{"formula": "InLa₂Zn₃Al₄", "sg": "P4̄m2, no. 115", "xc": "DFT (r2SCAN)", "DOS near E_F (about ±0.2 eV) [states/eV per atom]": 0.256}
{"formula": "Pb₃Sn₃Se₂Te₄", "sg": "C2/m, no. 12", "xc": "PET-MAD-S 1.6 (machine-learned potential)", "lowest optical-branch frequency at the BZ center (negative for an imaginary mode) [cm^-1]": 15.32}
{"formula": "Nb2W2CN3", "sg": "Pm", "xc": "DFT (PBEsol)", "lowest optical-branch frequency at the BZ center (negative for an imaginary mode) [cm^-1]": 169.2, "EPC constant λ": 0.246, "electron mean free path at 300 K [nm]": 11.60}
{"formula": "YPtP₂", "sg": "I4̄m2, no. 119", "xc": "DFT (PBEsol)", "remark": "without LO-TO splitting", "ω_max(Γ) [cm^-1]": 439}
{"formula": "ZrNi₂P₂", "sg": "I4/mmm, no. 139", "xc": "HSEsol", "calculated E_gap [eV]": 0.00}
{"formula": "ordered In₀.₂Ga₀.₈P₀.₄As₀.₆", "sg": "R3m, no. 160", "xc": "PET-OMAD-S (machine-learned potential)", "lowest optical-branch frequency at the BZ center (negative for an imaginary mode) [cm^-1]": 38.09}
{"formula": "AgGaSeTe", "sg": "Cc", "xc": "DFT (PBEsol)", "remark": "doubtful: the gap is so narrow that the bands may be inverted", "directionally averaged hole effective mass (harmonic mean) [mₑ]": 0.073}
{"formula": "Cs2KCo3Se6", "sg": "C2/m", "case": "+1.2% biaxial strain in the (100) plane", "xc": "MACE-MPA-0 (machine-learned potential)", "energy relative to the unstrained structure [meV/atom]": 1.274, "average in-plane normal stress (+ tensile, − compressive) [GPa]": 0.718}
{"formula": "ScRhNi₂", "sg": "P4/mmm, no. 123", "xc": "DFT (r2SCAN)", "calculated density [g/cc]": 8.271, "average nearest-neighbour interatomic distance [angstrom]": 2.631, "length of lattice vector a [angstrom]": 3.720, "c-axis lattice parameter [angstrom]": 3.848, "Ni-site bond length averaged over the 12 nearest neighbours [angstrom]": 2.661}
{"formula": "TiSi₃C₄", "sg": "Pmm2, no. 25", "xc": "SevenNet-l3i5 (machine-learned potential)", "average volume per atom [Å³/atom]": 11.0}
{"formula": "RhSn", "sg": "P6₃/mmc, no. 194", "xc": "PET-MAD-S 1.6 (machine-learned potential)", "average volume per atom [Å³/atom]": 19.0, "experiment": "RhSn (P213): volume = 16.90 Å³/atom (diffraction)"}
{"formula": "WCo₈", "sg": "I4/mmm, no. 139", "xc": "DFT (r2SCAN)", "remark": "doubtful", "average volume per atom [Å³/atom]": 11.3}
{"formula": "Ga₇P₃As₂Sb₂", "sg": "R3m, no. 160", "xc": "PET-OMat-S (machine-learned potential)", "shear modulus (VRH average) [GPa]": 35.90, "Hill Young's modulus E_H [GPa]": 89.30, "stiffness matrix element C11 [GPa]": 109.4, "stiffness matrix element C12 [GPa]": 33.03, "stiffness matrix element C13 [GPa]": 28.52, "stiffness matrix element C33 [GPa]": 123.8}
{"formula": "Au₂CuAl", "sg": "P4/mmm, no. 123", "xc": "DFT (r2SCAN)", "ΔH_f [eV atom⁻¹]": -0.24}
{"formula": "Ta3Nb5Au2", "sg": "Amm2", "xc": "DFT (r2SCAN)", "ΔH_f [eV atom⁻¹]": -0.07}
{"formula": "ordered CsRbAuAs₀.₅P₀.₅", "sg": "Pm, no. 6", "xc": "DFT (PBEsol)", "directionally averaged hole effective mass (harmonic mean) [mₑ]": 1.526, "shear modulus (VRH average) [GPa]": 6.80, "Hill Young's modulus E_H [GPa]": 18.24, "largest normal-mode wavenumber at the simulation cell's Brillouin-zone center [cm^-1]": 298.6, "mixing energy relative to CsRbAuP and CsRbAuAs in the Ama2 structure [meV/atom]": -0.010, "ν_VRH": 0.342}
{"formula": "CoAl4", "sg": "I4/mmm", "xc": "MS1", "DOS near E_F (about ±0.2 eV) [states/eV per atom]": 0.380}
{"formula": "PbSn₄Te₅", "sg": "C2/m, no. 12", "xc": "DFT (LDA)", "average volume per atom [Å³/atom]": 30.8}
{"formula": "MnSiAl", "sg": "P4₂/mmc, no. 131", "xc": "hybrid DFT (HSE06)", "remark": "doubtful", "lowest optical-branch frequency at the BZ center (negative for an imaginary mode) [cm^-1]": -94.41}
{"formula": "ZnPb₂S₃", "sg": "Immm, no. 71", "xc": "DFT (PBEsol)", "lowest optical-branch frequency at the BZ center (negative for an imaginary mode) [cm^-1]": -126.8}
{"formula": "Cs₂BaMnBr₆", "sg": "P3̄m1, no. 164", "xc": "r2SCANh", "max. atomic spin moment m_s [μB]": 4.565}
{"formula": "Cu₃AsSe₄", "sg": "I4̄2m, no. 121", "case": "uniaxial [001] strain of +0.8%", "xc": "PET-OMAD-S (machine-learned potential)", "energy relative to the unstrained structure [meV/atom]": 0.154, "σ_uniaxial (tensile > 0) [GPa]": 0.298}
{"formula": "MoSTe", "sg": "R3m, no. 160", "case": "ε_biax = +1% in the (0001) plane", "xc": "PBEsol on HSE06 bands + spin-orbit coupling", "hole mobility μ_h at 300 K (averaged over directions) [cm2/V·s]": 134.9, "μ_p (∥ strained plane, avg., 300 K) [cm2/V·s]": 177.7}
{"formula": "ordered Ga₀.₂₅Al₀.₇₅P₀.₂₅Sb₀.₇₅", "sg": "R3m, no. 160", "xc": "HSE12s", "remark": "doubtful", "calculated E_gap [eV]": 0.24}
{"formula": "Y₂ZrIr₃", "sg": "P3̄m1, no. 164", "xc": "PET-OMat-S (machine-learned potential)", "lowest optical-branch frequency at the BZ center (negative for an imaginary mode) [cm^-1]": 60.64}
{"formula": "LiBrF₂", "sg": "P6₃/mmc, no. 194", "xc": "DFT (r2SCAN)", "ΔH_f [eV atom⁻¹]": -1.78}
{"formula": "CaIrRuSi₂", "sg": "I4̄m2, no. 119", "xc": "DFT (r2SCAN)", "calculated density [g/cc]": 7.710, "average nearest-neighbour interatomic distance [angstrom]": 2.538, "length of lattice vector a [angstrom]": 4.143, "c-axis lattice parameter [angstrom]": 9.777, "Si-site bond length averaged over the 5 nearest neighbours [angstrom]": 2.413}
{"formula": "Al2NP", "sg": "R3m", "case": "-3.6% biaxial strain in the (0001) plane", "xc": "r2SCAN+D3(BJ)", "energy relative to the unstrained structure [meV/atom]": 32.06, "average in-plane normal stress (+ tensile, − compressive) [GPa]": -9.444}
{"formula": "ordered Cs₀.₂K₀.₈H", "sg": "C2/m, no. 12", "case": "ε_biax = -1% in the (001) plane", "xc": "DFT (PBEsol)", "average volume per atom [Å³/atom]": 23.4}
{"formula": "CdInAsS", "sg": "R3m, no. 160", "xc": "vdW-DF2", "calculated E_gap [eV]": 0.00}
{"formula": "LaSeCl", "sg": "F4̄3m, no. 216", "xc": "evGW@r2SCAN", "extinction coefficient at 589 nm": 0.000}
{"formula": "omega-phase niobium", "case": "uniaxial [11̄00] strain of -1.5%", "xc": "GFN1-xTB (tight binding)", "remark": "without LO-TO splitting", "ω_max(Γ) [cm^-1]": 140}